Calculated properties

formula & space group & case & theory & remark & result & experiment \\
\hline
Zr₃VCN₃ & P4/mmm & at the lattice parameters of Zr₃HfCN₃ & LDA & - & net spin moment 0.14 μB per atom & - \\
In₂Al₄As₅Bi & P3m1 & - & r2SCAN & - & GH 34.45 GPa; isotropic Young's modulus in the Voigt–Reuss–Hill (VRH) scheme 87.35 GPa; C11 112.3 GPa; C12 42.67 GPa; C13 29.84 GPa & - \\
SnPbMg₂Se₂Te₂ & P3m1 & -3% equibiaxial strain in (0001) & LDA & - & directionally averaged hole effective mass (harmonic mean) 0.483 m0 & - \\
C₁₆H₂₂Br₆F₂N₂Sn & P1̄ & - & r2SCAN+D3(BJ) & - & calculated bandgap 2.51 eV & optical gap = 2.58 eV \\
C24H56BiI9N4 & P-1 & +1.5% uniaxial strain along [010] & PBEsol & doubtful & directionally averaged hole effective mass (harmonic mean) 3.080 m0 & - \\
AgCu₂GaS₄ & Pmn2₁ & - & LDA (VWN) & - & electronic density of states near the Fermi level (within about 0.4 eV) 0.659 states/eV per atom & - \\
GeSi₅ & C222 & +1.5% equibiaxial strain in (001) & GFN1-xTB (tight binding) & - & directionally averaged hole effective mass (harmonic mean) 0.395 m0; ΔE vs. the undeformed cell 3.881 meV per atom; half-trace of the in-plane stress tensor (compression negative) 1.812 GPa & - \\
ordered Mg₀.₅Zn₀.₂₅Hg₀.₂₅Te & Amm2 & - & r2SCAN & - & directionally averaged hole effective mass (harmonic mean) 0.247 m0; energy relative to the Pm ordering -0.376 meV per atom & - \\
CdRhTe & F4̄3m & - & SevenNet-l3i5 (machine-learned potential) & - & GH 15.66 GPa; isotropic Young's modulus in the Voigt–Reuss–Hill (VRH) scheme 44.29 GPa; C11 120.7 GPa; C12 68.50 GPa; C44 10.99 GPa; νH 0.414 & - \\
MgCdPt4Ga2 & Cmmm & - & MACE-MPA-0 (machine-learned potential) & - & heat of formation -0.58 eV per atom & - \\
MnAg₂Sn & Fm3̄m & - & PBEsol & - & net spin moment 1.04 μB per atom & - \\
ordered Ba₀.₅Ca₀.₅HfO₃ & P4/mmm & - & HSE06 & - & calculated direct gap Eg,dir 5.274 eV & - \\
Ge₃C₂ & I4̄m2 & - & MS-B86bl & - & electronic density of states near the Fermi level (within about 0.2 eV) 0.262 states/eV per atom & - \\
Sr₂Cu₂BiSb & P4̄m2 & - & PBEsol & - & electronic density of states near the Fermi level (within about 0.4 eV) 0.075 states/eV per atom; GH 19.63 GPa; isotropic Young's modulus in the Voigt–Reuss–Hill (VRH) scheme 52.10 GPa; C11 76.71 GPa; C12 53.17 GPa; C13 20.72 GPa & - \\
MoCu₃S₄ & Ima2 & - & SevenNet-0 (machine-learned potential) & doubtful: it relaxed to a cell whose proportions differ from the given one's by over 8% & heat of formation -0.29 eV per atom & - \\
SrNiH₆ & R3̄m & - & PBEsol & - & average volume per atom 8.9 Å³/atom & - \\
EuGe2-type barium silicide & - & [112̄0] axis strained by +1.6%, remaining dimensions unchanged & PBEsol & - & electronic density of states near the Fermi level (within about 0.2 eV) 0.383 states/eV per atom; mean Fermi velocity ⟨vF⟩ 5.910 10⁵ m/s; ΔE vs. the undeformed cell 2.303 meV per atom; σ (uniaxial, tension positive) 1.681 GPa & - \\
barium bismuth oxide (BaBiO₃) & Pm3̄m & at p = 6 GPa & PBEsol & - & average volume per atom 15.8 Å³/atom & BaBiO3 (C2/m) at ambient pressure: volume = 16.35 Å³/atom (diffraction) \\
Ta3Mo5 & Imm2 & at 2 GPa & r2SCAN & - & average volume per atom 16.3 Å³/atom & - \\
sulfurous anhydride (SO₂) & P2₁ & - & DSH & - & calculated bandgap 6.57 eV & - \\
dipalladium silicide (Pd₂Si) & P6̄2m & -2% equibiaxial strain in (101̄0) & HSE06 & - & calculated bandgap 0.00 eV & unstrained Pd2Si (P-62m): band gap = 0 eV (a metal, no gap) \\
PbCd₂Se₂Te & P3m1 & - & SCAN & - & electronic density of states near the Fermi level (within about 0.2 eV) 0.053 states/eV per atom & - \\
Ba₂RuPbS₆ & P4/mmm & at p = 4 GPa & r2SCAN & - & electronic density of states near the Fermi level (within about 0.2 eV) 0.349 states/eV per atom; max. atomic spin moment ms 1.965 Bohr magnetons & - \\
SrAg₆F₈ & R3̄ & - & PET-MAD-S 1.6 (machine-learned potential) & - & average volume per atom 15.6 Å³/atom & - \\
LaKF₄ & P4/mmm & at the lattice parameters of LaAgF₄ & r2SCAN & - & C33 104.0 GPa; C44 26.74 GPa; νH 0.326; aggregate compressional wave velocity VP 5.359 km/s; transverse sound velocity vt of the polycrystalline aggregate 2.723 km/s; ΘD (elastic) 361.6 K & - \\
C7H10O5 & P21 & - & rVV10 & - & CBM effective mass 3.85 m0 & - \\
MgTiAg4 & Cmmm & +1.5% uniaxial strain along [100], other dimensions held & PBEsol & - & electronic density of states near the Fermi level (within about 0.2 eV) 0.495 states/eV per atom; ΔE vs. the undeformed cell 2.504 meV per atom; σ (uniaxial, tension positive) 3.009 GPa & - \\
Ti₃GaC & Pm3̄m & +1.5% equibiaxial strain in (001) & PBEsol & - & average volume per atom 14.3 Å³/atom & - \\
In₅AlP₃Sb₃ & Amm2 & uniaxial [010] strain of +0.8% & PBEsol & - & average volume per atom 23.6 Å³/atom & - \\
Co₃Ni & P6̄m2 & -0.5% equibiaxial strain in (0001) & PBEsol+DMFT & - & largest screened d-shell local moment in the paramagnetic phase 0.754 Bohr magnetons; highest instantaneous on-site magnetic moment of the d electrons 1.607 Bohr magnetons; quasiparticle mass renormalisation 2.100 & - \\
YCu₃P₂ & P3̄m1 & - & PBEsol & - & electronic density of states near the Fermi level (within about 0.2 eV) 0.087 states/eV per atom & - \\
Cs2TaBr6 & P-3m1 & - & r2SCAN & - & lattice parameter along the a axis 7.580 angstrom; unit-cell parameter c 6.364 angstrom; crystallographic density Dx 4.856 g/cm3; average nearest-neighbor distance 2.842 angstrom & - \\